Crystal, Space group, Case, experimental value, Functional, Remark, Result
ceria (CeO2), #225, on the r2SCAN structure, band gap = 3.19 eV, r2SCAN0, -, calculated band gap 4.55 eV
SrC2-I, -, -, formation enthalpy = -18 kcal/mol (298 K), optB88-vdW, -, formation energy -0.16 eV per atom
orthorhombic CsYCdSe3, #63, -, "a = 4.239, b = 15.819, c = 11.064 Å (153 K, diffraction, on the paper's own axes)", B3LYP, -, lattice constant a 4.357 Å; lattice constant b 16.615 Å; lattice constant c 11.398 Å
orthorhombic CsBi3Se5, #62, -, "a = 22.74, b = 4.171, c = 12.472 Å (293 K, diffraction, on the paper's own axes)", SCAN, -, lattice constant a 22.872 Å; lattice constant b 4.170 Å; lattice constant c 12.468 Å
CsCl-type LaAg, #221, -, "bulk modulus = 48.9 GPa (270 K, from measured elastic constants)", LAK, -, bulk modulus 47 GPa
rhombohedral KIO3, -, -, "KIO3 (P1): optical gap = 4.02 eV (single crystal, 298 K, optical absorption edge)", GGA-PBE, -, calculated least direct gap 2.60 eV
CoP3, Im-3, -, formation enthalpy = -65 kcal/mol (298 K), HSEsol, -, formation energy -0.56 eV per atom
NaCaB5O6(OH)6·5H2O, P-1, -, volume = 8.61 Å³/atom (diffraction), AM05, -, volume 8.4 Å³ per atom
inverse spinel CuFe2O4, #74, -, "CuFe2O4 (phase not stated): static permittivity = 11.1 (at 172.5 MHz, tan delta 0.212)", HSE06+D3, D3 may have made this false, static dielectric constant 14.9
beta-NiS, -, -, "formation enthalpy = -82 kJ/mol, or -0.425 eV/atom (millerite, 298.15 K)", rev-vdW-DF2, -, formation energy -0.44 eV per atom
orthorhombic EuGa2Se4, #70, -, -, HSE06+D3, -, formation energy -1.23 eV per atom
α-SnO, -, -, "volume = 18.13 Å³/atom (296 K, diffraction)", r²SCAN, -, volume 17.9 Å³ per atom